Simulation summary

We ran optB88-vdW on NbW3Se2Te6 (space group Pm, monoclinic) and found that its formation energy is -0.2 eV/atom.

We ran GGA-PBEsol on GaFe2Sb (space group P21, monoclinic) (remark: doubtful: it includes the strain energy of another functional's geometry) and found that its formation energy is 0.0 eV/atom.

We ran PET-OMat-S (machine-learned potential) on NiPd (space group R-3m) and found that its formation energy is 0.1 eV/atom.

We ran PET-OMat-S (machine-learned potential) on PdCoSi2 (space group P4mm, tetragonal) and found that its formation energy is -0.4 eV/atom.

When D03 GaMn3 is calculated with GGA-PBEsol (remark: not the ground state), the formation energy is 0.0 eV/atom.

When Cu2Ni (space group Immm, orthorhombic) is calculated with PET-OMat-S (machine-learned potential), the formation energy is 0.0 eV/atom.

When CuPt (space group P-6m2, hexagonal) is calculated with SevenNet-l3i5 (machine-learned potential), the formation energy is -0.1 eV/atom.

In the lab, TiSrO3 (Pm-3m) shows a formation enthalpy of -1671 kJ/mol (298 K, Kubaschewski's thermochemical tables). When cubic TiSrO3 (space group Pm-3m, cubic) is calculated with revPBE, the formation energy is -3.1 eV/atom.

We ran MACE-MPA-0 (machine-learned potential) on AlCo2Ta (space group P4/mmm, tetragonal) (remark: doubtful: it relaxed to a cell whose proportions differ from the given one's by over 8%) and found that its formation energy is -0.4 eV/atom.

We ran r²SCAN on In3Sc5N8 (space group Pmm2, orthorhombic) (remark: doubtful: it includes the strain energy of another functional's geometry) and found that its formation energy is -1.3 eV/atom.

When Cd4Ni2Se3Te3 (space group Pm) is calculated with SevenNet-l3i5 (machine-learned potential), the formation energy is -0.3 eV/atom.

When Ga2Sc3N5 (space group I4/mmm, tetragonal) is calculated with PET-OMAD-S (machine-learned potential), the formation energy is -1.3 eV/atom.

We ran PET-MAD-S 1.6 (machine-learned potential) on ZnCdF4 (space group Cmmm, orthorhombic) and found that its formation energy is -2.5 eV/atom.

When Pd2PtWSi4 (space group Pm, monoclinic) is calculated with PET-OMat-S (machine-learned potential), the formation energy is -0.4 eV/atom.

We ran MACE-MPA-0 (machine-learned potential) on Mo2Ir (space group Fm-3m) and found that its formation energy is 0.5 eV/atom.

We ran GGA-PBEsol on Al3Ni2Co (space group P2/m, monoclinic) and found that its formation energy is -0.6 eV/atom.